rhombohedral PbSnTe2 (R3m), +1.2% strain applied along the [1-100] axis by HISS → calculated band-gap energy 0.76 eV
Lu2Mg (P63/mmc), on the lattice of Lu2In by HSE06 → calculated band-gap energy 0.00 eV
rhombohedral HgPb3S3Se (R3m) by HSE06 → calculated band-gap energy 1.02 eV
orthorhombic CaF2 (Pnnm) by HSE06 → calculated band-gap energy 8.91 eV [experiment: CaF2 (Fm-3m): band gap 11.8 eV]
monoclinic Ca3Tl3Se2SCl3 (Cm) by rev-vdW-DF2 → calculated band-gap energy 2.46 eV
monoclinic ClI (P21/c) by B1WC → calculated band-gap energy 2.13 eV
orthorhombic GaSb (Cmc21) by TPSSh → calculated band-gap energy 0.56 eV [experiment: GaSb (zinc blende, F-43m): band gap 0.73 eV (300 K, direct)]
orthorhombic tridymite (SiO2) (C2221), -1% strain applied along the [001] axis by HSE06 → calculated band-gap energy 7.43 eV [experiment: unstrained SiO2 (quartz, P3121): band gap 9.0 eV (approximate)]
BaSO3 (P21/m) by HSE06 → calculated band-gap energy 5.90 eV
tetragonal YRu2GeSi (I4mm), (001) biaxial strain, ε∥ = +3%, ε⊥ = 0 by r2SCAN → calculated band-gap energy 0.00 eV
chalcopyrite ZnSnN2 by BLYP+U (remark: doubtful: the gap is so narrow that the bands may be crossed or inverted) → calculated band-gap energy 0.14 eV
rhombohedral HgGa4Sb4S (R3m), lattice parameters set to HgIn4Sb4S values by mBEEF (remark: doubtful: the cell isn't fully relaxed) → calculated band-gap energy 0.00 eV
orthorhombic Ba2GeSe4 (Ama2) by DSH → calculated band-gap energy 3.46 eV
beta-InSe, -0.5% strain applied along the [11-20] axis by LDA+SOC → calculated band-gap energy 0.23 eV [experiment: unstrained InSe (P63/mmc): band gap 1.27 eV (300 K, optical absorption)]
hexagonal ZrS2 (P63mc) by RS-DDH → calculated band-gap energy 1.82 eV [experiment: ZrS2 (P-3m1): band gap 1.7 eV]
L12 MgAl3, lattice parameters set to MgGa3 values by HSE06 → calculated band-gap energy 0.00 eV
monoclinic I2Br (C2), +2% strain applied along the [010] axis by HSE12s+SOC → calculated band-gap energy 1.89 eV
cubic LiZrPtGa (F-43m) by GW (G0W0@PBEsol) → calculated band-gap energy 1.68 eV
trigonal Hf2ZrS4Te2 (P3m1), at 1 GPa by rVV10 → calculated band-gap energy 0.00 eV
monoclinic HfH2SeS (C2/m) by HSEsol → calculated band-gap energy 1.32 eV
tetragonal AlBN2 (P-4m2), (001) biaxial strain, ε∥ = +2%, ε⊥ = 0 by HSE06 → calculated band-gap energy 4.03 eV
rhombohedral In3Al2P2As3 (R3m), (0001) in-plane biaxial strain of -1% by HSE06 → calculated band-gap energy 1.24 eV
Ca2FeCo3Si2P2 (C2) by HSE06 → calculated band-gap energy 0.00 eV
D022 NbAl3, (110) in-plane biaxial strain of -0.8% by PBEsol+DMFT → calculated band-gap energy 0.00 eV [experiment: unstrained NbAl3 (tI8 (Al3Ti type), I4/mmm): band gap 0 eV (a metal, no gap)]